Simulation summary

We ran DFT-r2SCAN on the (111) surface of diamond-cubic Ge [Fd-3m] (9.8 Å film, hydrogen-capped) and found that its ionization potential is 4.65 eV.

We ran DFT-r2SCAN on an ultrathin sheet of trigonal Ga2SeTe [P3m1] (2 layers) (remark: doubtful) and found that its ionization potential is 5.04 eV.

When an ultrathin sheet of monoclinic PtSSe [C2/m] (1 layer) is calculated with rev-vdW-DF2, the ionization potential is 6.09 eV.

We ran DFT-r2SCAN on a monoclinic O4TiZr(0 0 1) slab [P21] (5.1 Å film) and found that its ionization potential is 4.57 eV.

We ran DFT-PBEsol on the (010) surface of monoclinic HfO2 [P21/c] (5.2 Å film) and found that its ionization potential is 3.86 eV.

When a vacancy-ordered double perovskite Cs2I6Te(1 1 1) slab (20.1 Å film) is calculated with DFT-r2SCAN, the ionization potential is 5.97 eV.

When a trigonal AsCd2MgP(11-20) slab [P3m1] (6.3 Å film) is calculated with DFT-PBEsol, the ionization potential is 4.95 eV.

When a zinc-blende CSi(1 1 0) slab (12.3 Å film, hydrogen-capped) is calculated with DFT-PBEsol, the ionization potential is 5.07 eV.

We ran DFT-r2SCAN on an ultrathin sheet of monoclinic As2GePb [Cm] (2 layers) and found that its ionization potential is 4.88 eV.

When a rhombohedral As3In4N(11-20) slab [R3m] (6.1 Å film) is calculated with DFT-PBEsol, the ionization potential is 4.75 eV.

When an ultrathin sheet of 3R-MoSSe (2 layers) is calculated with DFT (LDA) (remark: doubtful), the ionization potential is 5.81 eV.

We ran DFT-PBEsol on an ultrathin sheet of Pt2S2SnTe4 and found that its ionization potential is 5.33 eV.

When the (11-20) surface of Ga5P3As2 [R3m] (4.0 Å film) is calculated with PBE0, the ionization potential is 6.25 eV.

We ran PBE+D3(BJ) on an ultrathin sheet of monoclinic S3Sb2Sc2Te3 [Cm] (2 layers) (remark: doubtful) and found that its ionization potential is 4.98 eV.

When an ultrathin sheet of S3SeSn2 is calculated with DFT-HSE06, the ionization potential is 6.84 eV.

When a B1 FRb(0 0 1) slab (14.4 Å film) is calculated with HSE06@PBE, the ionization potential is 7.44 eV.

We ran DFT-PBE on a trigonal Li2N2Sn(10-11) slab [P-3m1] (7.6 Å film) and found that its ionization potential is 3.87 eV.

We ran WC on a black orthorhombic CsI3Pb(0 1 0) slab (7.3 Å film) and found that its ionization potential is 5.97 eV. In experiments on CsI3Pb (orthorhombic perovskite, Pnma), the ionisation energy is 6.25 eV (film, UPS with fitted band onset).

When a monoclinic SeTe5(1 0 0) slab [P2] (17.4 Å film) is calculated with DFT-PBE, the ionization potential is 4.99 eV.

When a trigonal Al6As5P(10-10) slab [P31m] (18.1 Å film) is calculated with SCAN, the ionization potential is 5.61 eV.

When an ultrathin sheet of Ge2SSe3Sn2 is calculated with rev-vdW-DF2 (remark: doubtful), the ionization potential is 4.86 eV.

We ran DFT-r2SCAN on the (001) surface of perovskite MgGeO3 [Pnma] (7.4 Å film) and found that its ionization potential is 6.99 eV.

When a trigonal BaNa2S2(11-20) slab [P-3m1] (6.8 Å film) is calculated with HSE06@PBE, the ionization potential is 4.91 eV.

We ran HSE06@PBE on the (110) surface of rock-salt RbH [Fm-3m] (8.4 Å film) and found that its ionization potential is 3.86 eV.

We ran HSEsol on an ultrathin sheet of rhombohedral Sb2SnTe4 [R-3m] (2 layers) and found that its ionization potential is 4.96 eV.

We ran DFT-PBEsol on a zinc-blende GeSi(1 1 0) slab (3.9 Å film, hydrogen-capped) and found that its ionization potential is 4.97 eV.

When a tetragonal O2Zr(1 0 0) slab [P42/nmc] (10.8 Å film) is calculated with DFT-PBE, the ionization potential is 5.86 eV.

When an ultrathin sheet of hexagonal Br2Pb [P63mc] (4 layers) is calculated with HSE06@PBE (remark: doubtful), the ionization potential is 7.41 eV.

We ran DFT-PBEsol on a tetragonal SZn(0 0 1) slab [P42/mnm] (15.2 Å film) and found that its ionization potential is 6.03 eV. In the lab, SZn (phase not stated) shows an ionisation energy of 7.5 eV (photothreshold).

We ran DFT-PBE on the (100) surface of GeZrO4 [Cmmm] (6.5 Å film) and found that its ionization potential is 7.75 eV.

When an orthorhombic MgO2Zn(0 1 0) slab [Pmmn] (8.5 Å film) is calculated with DFT-PBEsol, the ionization potential is 5.22 eV.

When a rhombohedral AsGaInP(11-20) slab [R3m] (8.3 Å film) is calculated with DFT (LDA), the ionization potential is 5.23 eV.